Calculated properties

Calculations on a neutral Ge-on-Si antisite defect (next to 4 C) in trigonal Ge$_2$SiC in No. 156 (supercell size: 32 atoms) with r2SCAN yield a D(E) averaged from about 0.4 eV below to about 0.4 eV above E$_F$ of 0.116 states/eV per atom. Calculations on spinel Y$_2$MgS$_4$ with PBEsol yield a theoretical density of 3.257 g/cm³, an average distance from each atom to its closest neighbor of 2.547 Å, a lattice parameter along the a axis of 11.05 Å and a Mg–neighbour distance averaged over the 4 closest atoms of 2.482 Å. Experimentally, Y2MgS4 (α, Yb3S4 type, Pnma) has a density of 3.64 g/cm³ (low-temperature modification, X-ray). Calculations on orthorhombic bismuth oxyiodide in No. 62 with r2SCAN yield a V/N of 27 Å³ per atom. Experimentally, BiOI (P4/nmm) has a volume of 24.34 Å³/atom (295 K, diffraction). With PBE+D3(BJ), we obtain for a sheet of ZrSe2 in P63/mmc (1 layer) a calculated smallest direct gap of 1.099 eV. As measured, bulk ZrSe2 (P-3m1) has a smallest direct gap of 1.61 eV.